Task: estimate the DFT-r2SCAN result for Sn2Mg2Se3Te in Cm, monoclinic.
Answer: computed minimum vertical band gap 0.971 eV

Task: estimate the DFT-HSE06 result for HgSn3Pb2Se6 in Cm, monoclinic (using the Pb2Sn3HgS6 cell parameters).
Answer: computed minimum vertical band gap 0.431 eV

Task: estimate the DSH result for AlNi2Zr2Sb in I-42d, tetragonal.
Answer: computed minimum vertical band gap 0.320 eV

Task: estimate the DFT-HSE06 result for MgGeN2 (magnesium germanium nitride) in R3m, rhombohedral.
Answer: computed minimum vertical band gap 1.472 eV
In the lab, MgGeN2 (Pna21) shows a band gap of 4.28 eV (film, optical transmittance).

Task: estimate the DFT-HSE06 result for Zn3CdCaSe5 in Imm2, orthorhombic.
Answer: computed minimum vertical band gap 2.184 eV

Q: What does evGW0@r²SCAN give for Sr2Ba2P2O in I4/mmm, tetragonal (ε_biax = +2% in the (001) plane, all other strains zero)?
A: The computed minimum vertical band gap is 1.542 eV.

Task: estimate the vdW-DF-C09 result for Nb2Au4TlKS8 in Pm, monoclinic.
Answer: computed minimum vertical band gap 1.474 eV

Q: What does DFT-HSE06 give for CdS (cadmium sulphide) in P42/mnm, tetragonal?
A: The computed minimum vertical band gap is 2.008 eV.
In experiments on CdS (P63mc), the band gap is 2.42 eV.

Q: What does GLLB-SC give for IrKS2 in R3m, rhombohedral?
A: The computed minimum vertical band gap is 2.417 eV.

Q: What does TASK give for SnZrSr2O6 in C2/m, monoclinic?
A: The computed minimum vertical band gap is 5.404 eV.

Task: estimate the DFT-HSE06 result for zinc-blende indium nitride (+2.4% uniaxial strain parallel to [111]).
Answer: computed minimum vertical band gap 0.379 eV
Experiment gives unstrained InN (zincblende, F-43m) a band gap of 0.61 eV (direct).

Task: estimate the DFT-HSE06 result for ordered CdS0.25Se0.75 in Pm, monoclinic (ε_biax = +1.6% in the (001) plane, all other strains zero).
Answer: computed minimum vertical band gap 1.526 eV, elastic strain energy 5.068 meV/atom and ⟨σ_∥⟩ (tension positive) 1.748 GPa

Q: What does r²SCAN+D3(BJ) give for Bi2O2Se (bismuth oxyselenide) in I4/mmm, tetragonal (+1% uniaxial strain parallel to [100])?
A: The computed minimum vertical band gap is 1.741 eV.

Q: What does optPBE-vdW give for rock-salt aluminum nitride?
A: The computed minimum vertical band gap is 5.542 eV.
As measured, AlN (F-43m) has a smallest direct gap of 5.93 eV (film, spectroscopic ellipsometry).

Q: What does r²SCAN0 give for ZrSrN2 in R-3m, rhombohedral ((0001) in-plane biaxial strain of +2.4%)?
A: The computed minimum vertical band gap is 2.637 eV.

Task: estimate the r²SCAN+rVV10 result for 2H-tungsten diselenide (-2% uniaxial strain parallel to [0001]).
Answer: computed minimum vertical band gap 1.562 eV
As measured, unstrained WSe2 (2H, P63/mmc) has a smallest direct gap of 1.78 eV (single crystal, 117 K, A exciton series limit, n = 2 to 5, thickness above 200 nm, exciton absorption series).

Q: What does B3PW91 give for Li2NiO2 in Immm?
A: The computed minimum vertical band gap is 4.218 eV.

Task: estimate the DD-RSH-CAM result for wolframite-type magnesium molybdate in P2/c, monoclinic (under 4 GPa).
Answer: computed minimum vertical band gap 5.132 eV
Measurements on MgMoO4 (C2/m) find an optical gap of 4.97 eV (the energy at which the edge's Urbach tails converge, from 100 to 500 K, by optical absorption, on a single crystal).

Q: What does DFT-HSE06 give for CsNa2ScCl6 in R3?
A: The computed minimum vertical band gap is 5.763 eV.

Task: estimate the AM05 result for AuAgCs6O2 in P-6m2, hexagonal.
Answer: computed minimum vertical band gap 1.543 eV

Q: What does DFT-r2SCAN give for ZnO (zinc oxide) in P3m1, trigonal?
A: The computed minimum vertical band gap is 1.195 eV.
Experiment gives ZnO (hexagonal, P63mc) a band gap of 3.3 eV.

Q: What does LC-ωPBE give for HfCu2MgTe4 in I-42m, tetragonal?
A: The computed minimum vertical band gap is 6.345 eV.

Q: What does DFT-HSE06 give for WBi6O12 in R-3, rhombohedral?
A: The computed minimum vertical band gap is 3.673 eV.

Q: What does HISS give for AlGaHgS3Se in P1, triclinic ((010) in-plane biaxial strain of -1%)?
A: The computed minimum vertical band gap is 3.001 eV.